revPBE+D3 gives vanadium trichloride (R-3, no. 148) a lattice constant a of 5.905 Å and a lattice constant c of 17.056 Å. Experimentally, it has a = 6.012 Å (BiI3 type).
vdW-DF3-opt2 gives yttrium nickel borocarbide (I4/mmm, no. 139) a longitudinal speed of sound of 6.88 km/s, a transverse speed of sound of 3.51 km/s and a Debye temperature of 526 K. In experiments on YNi2B2C (I4/mmm), the Debye temperature is 490 K (calorimetric, specific heat).
HSE06 predicts that calcite CaCO3 (R-3c) has a calculated least direct gap of 7.36 eV.
r²SCAN0 gives A15 Nb3Au a lattice constant a of 5.202 Å. Measurements on it find a = 5.215 Å (diffraction).
HSE06 gives wolframite InTaO4 (P2/c) a formation energy of -2.45 eV per atom.
CAM-B3LYP predicts that PbCl2-type tin(II) chloride (on the r2SCAN+rVV10 structure) has a calculated band gap of 6.71 eV. In the lab, it shows a band gap of 3.9 eV (300 K, diffuse reflectance).
HSE06+D3 gives bcc elemental rubidium a volume of 85.0 Å³ per atom. Experimentally, it has a volume of 88.56 Å³/atom (90 K, diffraction).
r2SCAN gives Mg2Si (Fm-3m) an elastic constant C33 of 128 GPa, an elastic constant C44 of 50.3 GPa and an elastic constant C66 of 50.3 GPa. In experiments on Mg2Si (Fm-3m), the C44 is 46.4 GPa (300 K).
HSEsol gives VCo3 (P63/mmc, no. 194) a spin moment of V of 2.14 μB and a spin moment of Co of 1.95 μB.
HSE06 predicts that LiSrAl3N4 (P-1) has a calculated least direct gap of 4.40 eV.
HSE06 gives alpha-quartz germanium oxide (P3121, no. 152) a lattice constant a of 5.069 Å and a lattice constant c of 5.700 Å. Measurements on it find a = 4.982, c = 5.659 Å (hexagonal).
PBE0 predicts that PrRu4P12 (Im-3) has an isotropic shear modulus of 114 GPa, an isotropic Young's modulus of 285 GPa, an isotropic Poisson's ratio of 0.246, an elastic constant C11 of 332 GPa, an elastic constant C12 of 114 GPa and an elastic constant C13 of 114 GPa.
r²SCAN+rVV10 gives β-FeSe (P4/nmm) a lattice constant a of 3.910 Å and a lattice constant c of 5.496 Å. As measured, it has a = 3.765 Å (bulk).
AM05 gives GdPt (Pnma, no. 62) a formation energy of -1.15 eV per atom. Measurements on it find a formation enthalpy of -218.6 kJ/mol (powder, direct synthesis calorimetry).
BEEF-vdW gives rock-salt europium(II) oxide a spin moment of Eu of 6.68 μB. In the lab, it shows an ordered moment of 6.9 μB (rock salt, for Eu).
r²SCAN+rVV10, corrected for spin-orbit coupling predicts that rhombohedral potassium iodate (R3m, no. 160) has a formation energy of -1.03 eV per atom. Experiment gives KIO3 (P1) a formation enthalpy of -501.4 kJ/mol (298 K).
PBEsol predicts that A15 V3Ge (Pm-3n, no. 223) has an isotropic shear modulus of 48.1 GPa, an isotropic Young's modulus of 134 GPa, an isotropic Poisson's ratio of 0.389, an elastic constant C11 of 252 GPa, an elastic constant C12 of 176 GPa and an elastic constant C13 of 176 GPa. In experiments on V3Ge (Pm-3n), the C11 is 296.6 GPa (single crystal, 300 K, ultrasonic pulse technique) and the C12 is 108.2 GPa (A15, single crystal, 298 K).
B3LYP gives wolframite-type zinc tungsten oxide an electronic permittivity of 4.46.
revPBE gives delafossite LaCuO2 (remark: without LO-TO splitting) a highest zone-center phonon frequency of 605 cm⁻¹. Experiment gives LaCuO2 (R-3m) a highest zone-centre phonon of 652 cm⁻¹ (3-layer polytype, powder, Raman).
HSE06 gives ZnSc2S4 (Fd-3m) a lattice constant a of 10.506 Å. When it is measured, a = 10.483 Å (spinel).
PET-OMat (a learned potential that was trained on PBE), at its own relaxed structure and not DFT's predicts that uranium diarsenide (P4/nmm, no. 129) has a formation energy of -0.66 eV per atom. In the lab, it shows a formation enthalpy of -251 kJ/mol, or -0.8671 eV/atom (298 K).
r²SCANh gives chalcopyrite copper gallium selenide (I-42d, no. 122) a lattice constant a of 5.608 Å and a lattice constant c of 11.066 Å. Experimentally, it has a = 5.618 Å.
r²SCAN+rVV10, corrected for spin-orbit coupling predicts that half-Heusler TiCoSb (F-43m) has a formation energy of -0.67 eV per atom.
vdW-DF3-opt2 gives Co3Sn2S2 (R-3m) a lattice constant a of 5.348 Å and a lattice constant c of 13.060 Å. Experimentally, Co3Sn2S2 (R-3m) has a = 5.369, c = 13.179 Å (shandite, hexagonal setting, powder XRD).